Calculated properties

CdSiP2 (I-42d) was studied in HSE, where its theoretical band gap equals 1.98 eV. In experiments on it, the band gap is 2.2 eV.

CaTa2O6 (Pnma) was studied in HSE, where its theoretical band gap equals 5.11 eV. When CaTa2O6 (phase not stated) is measured, the band gap is 4.0 eV.